Cu3AgTi2 (P3m1, no. 156); PBEsol; atomic volume: 14.0 Å³ per atom
Cu2ZnSnSe4 (copper zinc tin selenide) (C2, no. 5); MACE-MPA-0 (machine-learned potential); atomic volume: 24.0 Å³ per atom; vs experimental value: Cu2ZnSnSe4 (I-42m): volume = 22.93 Å³/atom (diffraction)
Cs2YbBr3Cl (Immm); LAK; atomic volume: 38.8 Å³ per atom
NiCo2Mo3Si3 (P3m1, no. 156); PBEsol; atomic volume: 14.0 Å³ per atom
InAu3Cu5 (Imm2, no. 44); PBEsol; atomic volume: 14.4 Å³ per atom
RuTiSi (P-62m, no. 189); PBEsol; atomic volume: 14.0 Å³ per atom; vs experimental value: RuTiSi (Ima2): volume = 14.16 Å³/atom (diffraction)
Sc4IrCu2In (C2/m); PBEsol; atomic volume: 17.8 Å³ per atom
Sn2Pb3HgSe6 (C2/m); r2SCAN; atomic volume: 27.9 Å³ per atom
Ir4In2CaGe4 (I-42m, no. 121); PET-OMAD-S (machine-learned potential); atomic volume: 18.8 Å³ per atom
Li2SeO4 (lithium selenate) (P4122, no. 91); MACE-MPA-0+D3(BJ) (machine-learned potential); atomic volume: 9.9 Å³ per atom; vs experimental value: Li2SeO4 (R-3): volume = 12.41 Å³/atom (diffraction)
PbSnS2 (Pmmn); PET-MAD-S 1.6 (machine-learned potential); atomic volume: 25.8 Å³ per atom
Pt2CoNi3 (Pm, no. 6); EAM (force field); atomic volume: 11.9 Å³ per atom
Ag2Au2Sr (I4/mmm, no. 139); PBEsol; atomic volume: 21.8 Å³ per atom
Bi4Sn4Rb3Cs (Cm, no. 8); r2SCAN; atomic volume: 41.9 Å³ per atom
Co4Pt5Ni (P4/mmm); EAM (force field); atomic volume: 12.8 Å³ per atom
Ga3In2As4Sb (Imm2, no. 44); r2SCAN; atomic volume: 26.2 Å³ per atom
K2NiF6 (dipotassium hexafluoronickelate) (Fm-3m, no. 225); HSE06; atomic volume: 15.3 Å³ per atom
paramontroseite VO2 (Pnma); r2SCAN; atomic volume: 10.5 Å³ per atom; vs experimental value: volume = 11.21 Å³/atom (diffraction)
Al6Au2Pd (Immm, no. 71); r2SCAN; atomic volume: 17.8 Å³ per atom
GaZn3Pt4 (Fmmm, no. 69); r2SCAN; atomic volume: 14.3 Å³ per atom
hexagonal cadmium(II) telluride; HSE06; atomic volume: 35.4 Å³ per atom; vs experimental value: CdTe (F-43m): volume = 34.01 Å³/atom (diffraction)
Cr5Mo4 (I4/mmm, no. 139); r2SCAN; atomic volume: 13.4 Å³ per atom
MgCs4AsP (R3m, no. 160); PET-OMAD-S+D3(BJ) (machine-learned potential); atomic volume: 42.4 Å³ per atom
Zn3Ba4F14 (P-62m, no. 189); r2SCAN; atomic volume: 15.4 Å³ per atom